{"formula": "C2H8FN4O4P", "sg": "Cc", "case": "at 1.5 GPa", "xc": "rVV10", "remark": "doubtful: the cell isn't fully relaxed", "calculated Eg^dir [eV]": 4.855}
{"formula": "AgC4N3", "sg": "Ima2", "case": "-0.8% biaxial strain in the (010) plane", "xc": "GLLB-SC", "calculated Eg^dir [eV]": 5.183}
{"formula": "SiH2Br2", "sg": "C2/c", "xc": "r2SCAN+D3(BJ)", "calculated Eg^dir [eV]": 5.370}
{"formula": "ZnHg2S2Se", "sg": "C2", "xc": "vdW-DF2", "remark": "doubtful: it relaxed to a cell whose proportions differ from the given one's by over 8%", "calculated Eg^dir [eV]": 0.696}
{"formula": "MgCdSSe", "sg": "R3m", "case": "-0.75% uniaxial strain along [0001]", "xc": "r²SCAN", "calculated Eg^dir [eV]": 1.783}
{"formula": "Rb2PtC6N6", "sg": "P-31m", "xc": "evGW@r2SCAN", "calculated Eg^dir [eV]": 10.37}
{"formula": "CaSbO3", "sg": "C2/m", "xc": "HSE06", "calculated Eg^dir [eV]": 2.925}
{"formula": "UO3", "sg": "Pm-3m", "xc": "LAK", "calculated Eg^dir [eV]": 2.112, "observed": "UO3 (P21): band gap 2.17 eV (experimental value quoted from Idriss)"}